| Formula | Symmetry | Case | measured | Theory | Remark | Result |
|---|---|---|---|---|---|---|
| ordered Sr₀.₅Ca₀.₅O | R-3m | 2 + 2 superlattice | - | MVS | - | hole effective mass mh* harmonically averaged over directions 1.054 mₑ |
| Ta2Nb5V5 | P2/m | 1 + 1 superlattice | - | revTPSS | doubtful: it includes the strain energy of another functional's geometry | formation enthalpy 0.09 eV atom⁻¹ |
| SnSb | Pmma | 3 + 3 superlattice | SnSb (Fm-3m): volume = 28.79 Å³/atom (diffraction) | r2SCAN | - | average volume per atom 28.4 Å3/atom |
| BiCaSbO₄ | C2/m | 2 + 2 superlattice | - | r2SCAN | - | CBM effective mass 0.61 mₑ |